First-principles data

According to DFT-r2SCAN, tetragonal Fe2B (I4/mcm, tetragonal) (pressure: 4 GPa) has a density of states within about 0.2 eV of the Fermi level of 0.471 states/eV per atom, a spin polarisation near the Fermi level of -49.08 % and a largest spin moment on one atom of 2.465 μB. When Fe2B (tetragonal CuAl2-type, I4/mcm) at ambient pressure is measured, the ordered moment is 1.9 μB (for Fe).
At the DFT-r2SCAN level, two-layer pseudowollastonite (CaSiO3) shows a static permittivity of 9.1. Measurements on it find a static permittivity of 6.82 (α, ceramic, microwave frequency).
At the PET-OMat-S (machine-learned potential) level, CoIr3Sb4TeSe3 (R3, rhombohedral) shows a shear modulus (Hill average) of 66.38 GPa, a Young's modulus (Hill average) of 167.5 GPa, an elastic constant C11 of 209.2 GPa, an elastic constant C12 of 80.10 GPa, an elastic constant C13 of 72.86 GPa and an elastic constant C33 of 186.3 GPa.
According to DFT-HSE06, Ca2Cu2AsSb (P-6m2, hexagonal) (biaxial ε∥ = -1.2%, (10-10) plane) has a volume of 21.5 Å³ per atom.
According to vdW-DF-cx, SrMo2Si2C (P4/mmm, tetragonal) has a density of states within about 0.4 eV of the Fermi level of 0.476 states/eV per atom.
According to WC, Ti2N2O (I4/mmm) (remark: without LO-TO splitting) has a top optical phonon of 779 cm⁻¹.
According to DFT (LDA), CaCdCu4O6 (Pmm2, orthorhombic) (biaxial ε∥ = -3%, (100) plane) has a density of states within about 0.4 eV of the Fermi level of 0.291 states/eV per atom.
At the DFT-PBEsol level, V2W2CN (I-4m2) shows a resistivity at 300 K of 24.4 μΩ cm.
At the WC level, Ta3Cu2 (I4/mmm, tetragonal) shows a density of states within about 0.2 eV of the Fermi level of 0.577 states/eV per atom.
According to LAK, GePb2Si2C4Sn (P1) (+1% uniaxial strain along [001], other dimensions held) has a theoretical band gap of 0.91 eV.
At the DFT-r2SCAN level, TiGeO4 (Cmmm, orthorhombic) shows a volume of 9.9 Å³ per atom.
According to AM05, V3Zn6AlGa2 (C2/m, monoclinic) (remark: doubtful: it includes the strain energy of another functional's geometry) has an energy of mixing from VZn2Ga and VZn2Al in the P4/mmm structure of 0.762 meV/atom.
At the DFT-r2SCAN level, LaSeO3H (P2_1/m, monoclinic) (at the lattice parameters of LaSeO3F) shows a theoretical smallest direct gap of 3.263 eV.
According to DFT-HSE06, WNbS2Se2 (R3m) has a density of states within about 0.2 eV of the Fermi level of 0.374 states/eV per atom.
At the DD-RSH-CAM level, trirutile MgTa2O6 (uniaxial strain ε = -0.8% along [110]) shows a theoretical band gap of 5.54 eV. In the lab, unstrained MgTa2O6 (P42/mnm) shows a band gap of 4.28 eV (absorption edge in optical transmission).
At the DFT-r2SCAN level, BeCu2SiS4 (I-42m, tetragonal) (biaxial ε∥ = +2%, (100) plane) shows a lowest optical phonon at the zone centre (negative if imaginary) of 106.5 cm⁻¹, a mean electronic relative permittivity of 6.571 and a long-wavelength refractive index (mean over directions) of 2.563.